When SrC2 (space group C2/m) is calculated with DFT-r2SCAN, the volume is 19.4 Å³ per atom. As measured, SrC2 (I4/mmm) has a volume of 19.09 Å³/atom (diffraction).

We ran DFT-PBEsol on Rb2HfCl2I4 (space group C2/m) (+1% uniaxial strain along [100]) and found that its volume is 36.9 Å³ per atom.

We ran SevenNet-l3i5 (machine-learned potential) on Mo2TaSi3 (space group Amm2) (remark: without LO-TO splitting) and found that its top optical phonon is 339 cm⁻¹.

We ran PET-MAD-S 1.6 (machine-learned potential) on CdMg3S2Te2 (space group Pm) and found that its energy of formation is -1.14 eV per atom.

We ran DFT-r2SCAN on LuZrGe4 (space group Pm) (remark: without LO-TO splitting) and found that its top optical phonon is 252 cm⁻¹.

We ran DFT-HSE06 on CoPdNi4 (space group P3m1) (+2.4% uniaxial strain along [11-20], other dimensions held) (remark: doubtful: the cell isn't fully relaxed) and found that its calculated band gap is 0.00 eV.

When BiSI (space group P3m1) is calculated with r2SCAN+D3(BJ) (remark: without LO-TO splitting), the top optical phonon is 240 cm⁻¹. Experiment gives BiSI (orthorhombic paraelectric, Pnma) a highest zone-centre phonon of 285 cm⁻¹ (film, Raman).

When Cu2ZnIn2Se5 (space group Cm) (on the lattice of Cu2CdIn2Se5) is calculated with DFT-r2SCAN (remark: without LO-TO splitting), the top optical phonon is 217 cm⁻¹.